First-principles data

r²SCAN predicts that ordered In0.75Ga0.25P0.25Sb0.75 (#6) (+3% shear strain between [001] and [010]) (remark: without LO-TO splitting) has a highest phonon wavenumber at q = 0 (without LO–TO splitting) of 284 cm-1. SevenNet-0 (machine-learned potential) predicts that Ag2YLa (#38) (remark: without LO-TO splitting) has a highest phonon wavenumber at q = 0 (without LO–TO splitting) of 115 cm-1. WC gives ZrLi3NaSe4 (#215) (remark: without LO-TO splitting) a highest phonon wavenumber at q = 0 (without LO–TO splitting) of 417 cm-1. PET-OMAD-S (machine-learned potential) gives GaIn3As4 (P2/m) (remark: without LO-TO splitting) a highest phonon wavenumber at q = 0 (without LO–TO splitting) of 188 cm-1. GGA-PBEsol predicts that Co2CuAgO4 (#187) (on the lattice of AgCuFe2O4) (remark: without LO-TO splitting) has a highest phonon wavenumber at q = 0 (without LO–TO splitting) of 663 cm-1. HSE06+D3(BJ) gives VS2 (P63/mmc) (remark: without LO-TO splitting) a highest phonon wavenumber at q = 0 (without LO–TO splitting) of 479 cm-1. Experiment gives VS2 (P-3m1) a highest zone-centre phonon of 390 cm⁻¹ (powder, 5 K, far-infrared absorption in a CsI pellet). HSE06+D3 gives Sr2TeBr2 (R-3m) (+0.75% uniaxial strain along [0001]) (remark: without LO-TO splitting) a highest phonon wavenumber at q = 0 (without LO–TO splitting) of 160 cm-1. r2SCAN+rVV10 gives MoNa2Br6 (#148) (-4.5% uniaxial strain along [11-20]) (remark: without LO-TO splitting) a highest phonon wavenumber at q = 0 (without LO–TO splitting) of 231 cm-1.